crystal	space group	theory	mean atomic volume [Å³/atom]	expt.
cubic spinel zinc indium sulfide	-	revPBE	22.6	volume 21.21 Å³/atom (diffraction)
CaCdSbI	Pmm2	PBE	45.0	-
Au3NbSeS3	R3m	PET-OMAD-S (machine-learned potential)	25.8	-
trigonal Y<sub>2</sub>ScTl<sub>9</sub>	P-3m1	PBEsol	25.1	-
hexagonal zirconium nitride (ZrN)	P6<sub>3</sub>/mmc	PBEsol	11.8	ZrN (Fm-3m): volume 11.99 Å³/atom (diffraction)
tetragonal ordered AlP<sub>0.8</sub>As<sub>0.2</sub>	I-4	PET-OMAD-S+D3(BJ) (machine-learned potential)	20.4	-
monoclinic Pt<sub>2</sub>BiP<sub>3</sub>	P2<sub>1</sub>	PET-OMat-S (machine-learned potential)	18.3	-
cubic ordered Mg<sub>0.25</sub>Zn<sub>0.75</sub>S	P-43m	PBEsol	20.0	-